Simulation summary

- tetragonal AgNaO in I4/mmm, no. 139: DFT (PBE) directionally averaged hole effective mass (harmonic mean) 3.567 m_0
- In4PAs3 in Pmm2: DFT (PBEsol) a-axis lattice constant 4.271 Å, b-axis length 8.554 Å, c 6.027 Å, ρ 5.392 g/cc, avg. NN distance rNN 2.595 Å, shortest As–neighbor distance in the first coordination shell 2.627 Å
- tetragonal ordered Hf0.5Ti0.5C in P4/mmm, no. 123: DFT (PBEsol) wavenumber of the lowest-lying optical phonon at the Brillouin zone centre (negative if imaginary) 228.1 cm^-1
- rhombohedral GaInAsSb in R3m, no. 160: DFT (LDA) mean atomic volume 28.0 A^3/atom
- chalcopyrite GaAgSe2, under uniaxial strain of +1.6% in the [100] direction: DFT (PBEsol) c 11.07 Å, ρ 5.682 g/cc, avg. NN distance rNN 2.479 Å, shortest Ga–neighbor distance in the first coordination shell 2.437 Å, distance from gallium to the furthest atom in its first coordination sphere 2.439 Å, strain averaged over the two transverse directions -0.678 % [lab value: unstrained GaAgSe2 (chalcopyrite, I-42d): a = 5.985, c = 10.9 Å (298 K), density = 5.84 g/cm³ (X-ray)]
- HfSnSi2O8 in P3: SevenNet-0 (machine-learned potential) (remark: without LO-TO splitting) maximum zone-center phonon frequency (no LO-TO splitting) 1127 cm^-1
- rock-salt CaO in Fm-3m: DFT (LDA) a-axis lattice constant 4.710 Å, ρ 3.566 g/cc, avg. NN distance rNN 2.355 Å [lab value: a = 4.8 Å (sodium chloride structure, 298 K), density = 3.32 g/cm³ (293 K, approximate)]
- rhombohedral La2NP in R-3m, no. 166, (0001) biaxial strain, ε = -3%: PET-MAD-S 1.6 (machine-learned potential) mean atomic volume 21.3 A^3/atom
- monoclinic Ni2PdRuGe4 in Pm, no. 6, (001) biaxial strain, ε = +1.5%: BLYP DOS within ~0.2 eV of EF 0.552 states/eV per atom, energy difference ΔE with respect to the unstrained lattice 3.258 meV atom⁻¹, half-trace of the in-plane stress tensor (compression negative) 1.895 GPa
- Ta2NbC3 in P-3m1: MACE-MPA-0 (machine-learned potential) mean atomic volume 11.3 A^3/atom
- HfZr3CN3 in Amm2, -1.2% uniaxial strain along [001]: DFT (PBE) mean atomic volume 12.2 A^3/atom
- Pd5AlI2, sheet: DFT (PBEsol) wavenumber of the lowest-lying optical phonon at the Brillouin zone centre (negative if imaginary) 60.68 cm^-1
- tetragonal Sc5N4P in I4/m, no. 87, (001) biaxial strain, ε = +2.25%: DFT (PBE) mean atomic volume 13.4 A^3/atom
- trigonal Ge2Ga2Te5 in P-3m1, no. 164: rev-vdW-DF2 a-axis lattice constant 4.131 Å, c 16.51 Å, ρ 6.281 g/cc, avg. NN distance rNN 2.843 Å, shortest Ge–neighbor distance in the first coordination shell 2.903 Å, distance from germanium to the furthest atom in its first coordination sphere 2.975 Å
- B3AlN2As2 in P3m1: MACE-MPA-0 (machine-learned potential) mean atomic volume 11.4 A^3/atom
- CuScO2 in P63/mmc, on the lattice of CuInO2: DFT (PBE) calculated lowest direct band-gap energy E_dir 2.368 eV [lab value: unstrained CuScO2 (3-layer polytype, R-3m): optical gap = 3.88 eV (powder, UV-vis absorption spectra)]
- tetragonal ZnPtSeTe in P4/mmm, no. 123: DFT (PBEsol) mean atomic volume 19.9 A^3/atom
- monoclinic NiSr3Si2O8 in C2/c, no. 15: PBE+U magnetization M 0.14 Bohr magnetons per atom
- magnesite (MgCO3): SCAN calculated VBM–CBM gap 5.71 eV
- A-type Lu2O3 in P-3m1: PET-OMat-S (machine-learned potential) compression modulus 158 GPa [lab value: Lu2O3 (Ia-3): bulk modulus = 139 GPa (293 K)]
- orthorhombic HgLi2GeO4 in C222_1, no. 20: SevenNet-0+D3(BJ) (machine-learned potential) mean atomic volume 12.8 A^3/atom
- GeSiO4 in Cmmm, +2% biaxial strain in the (001) plane: GW (G0W0@PBEsol) calculated lowest direct band-gap energy E_dir 5.265 eV
- cubic Ti2CdEuO6 in Fm-3m, no. 225, P = 12 GPa: PET-OMat-S (machine-learned potential) mean atomic volume 11.3 A^3/atom
- orthorhombic GaIn2Sb3 in Imm2, no. 44: DFT (PBEsol) mean atomic volume 32.3 A^3/atom